Computed values

Task: estimate the r²SCAN+U result for orthorhombic NdFeO$_3$.
Answer: G-modulus 86 GPa and Young's modulus (Y) 222 GPa

Q: What does r²SCAN give for orthorhombic Li$_2$MnN$_2$ [Ibam]?
A: The K$_0$ is 91 GPa.

Q: What does PBEsol give for rhombohedral YSc$_3$O$_6$ [R3]?
A: The K$_0$ is 171 GPa.

Task: estimate the r²SCAN result for monoclinic SrInO$_2$(NO$_2$) [P2$_1$/m].
Answer: average volume per atom 14.0 Å³ per atom

Task: estimate the r²SCAN result for triclinic NiTi$_2$NbN$_5$ [P-1].
Answer: average volume per atom 10.7 Å³ per atom

Task: estimate the r²SCAN result for monoclinic MgB$_2$O$_4$ [C2/c].
Answer: average volume per atom 7.8 Å³ per atom

Q: What does r²SCAN+rVV10 give for Ni4Co3V9C36Cl32 [P1]?
A: The theoretical band gap E$_g$ is 0.00 eV.

Q: What does r²SCAN+rVV10 give for monoclinic AgBi$_2$SbO$_6$ [P2$_1$]?
A: The ΔE$_f$ is -1.27 eV/atom.

Task: estimate the r²SCAN+U result for FeP2TeO8 [P-1].
Answer: G-modulus 17 GPa and Young's modulus (Y) 39 GPa

Q: What does r²SCAN+rVV10 give for tetragonal Mg$_2$Sc$_2$Te$_5$ [P4/mmm]?
A: The theoretical band gap E$_g$ is 0.00 eV.

Task: estimate the r²SCAN result for tetragonal Sc$_3$Fe$_2$RuGa$_9$ [P4/mmm].
Answer: volumetric mass density 6.88 g/cm3, energy above the lowest-energy combination of other phases 31 meV/atom, atomisation energy per atom 4.02 eV/atom and electronic DOS g(E$_F$) 0.41 per eV per atom

Task: estimate the r²SCAN result for TiNb2Mn4Zn [P4/mmm].
Answer: maximum on-site magnetic moment 3.20 Bohr magnetons, net magnetization 0.00 T and magnitude of the spin polarisation P at the Fermi energy 0.00 %

Q: What does r²SCAN+rVV10 give for triclinic WP$_2$Se$_7$ [P1]?
A: The ΔE$_f$ is -0.17 eV/atom.

Q: What does BEEF-vdW against the same mixture relaxed again give for trigonal NiGaTe$_2$ [P3m1] (compare: mixture)?
A: The formation energy from competing phases (BEEF-vdW) is 53 meV/atom.

Task: estimate the r²SCAN+U result for monoclinic Li$_2$Ni$_2$(SO$_4$)$_3$ [C2/c].
Answer: total magnetic moment per atom 0.00 Bohr magnetons per atom

Task: estimate the r²SCAN result for cubic Co$_2$ZrGe [Fm-3m].
Answer: average volume per atom 13.7 Å³ per atom

Task: estimate the r²SCAN result for ScTiPt2 [Pmm2].
Answer: average volume per atom 17.2 Å³ per atom

Task: estimate the r²SCAN result for BaSnMoO6 [Pc].
Answer: volumetric mass density 5.32 g/cm3, energy above the lowest-energy combination of other phases 104 meV/atom and atomisation energy per atom 5.47 eV/atom

Task: estimate the r²SCAN result for orthorhombic Y$_2$MgO$_4$ [Pbca].
Answer: average volume per atom 12.8 Å³ per atom

Task: estimate the r²SCAN result for orthorhombic MoGe$_2$ [Fddd].
Answer: average volume per atom 15.3 Å³ per atom
In experiments on MoGe2 (Pnma), the volume is 15.65 Å³/atom (diffraction).

Task: estimate the r²SCAN result for orthorhombic Al$_3$BN$_4$ [Pmn2$_1$].
Answer: volumetric mass density 3.35 g/cm3 and atomisation energy per atom 5.91 eV/atom

Q: What does r²SCAN+U give for ScCrF5 [C2/c]?
A: The energy above the lowest-energy combination of other phases is 30 meV/atom.

Task: estimate the r²SCAN result for the (10-14) surface of rhombohedral MgTiO$_2$ [R-3m].
Answer: E$_{vac}$ − E$_{VBM}$ 1.55 eV

Task: estimate the r²SCAN result for the (110) surface of orthorhombic BiHfTaO$_6$ [Pna2$_1$].
Answer: surface energy per unit area 0.80 J m-2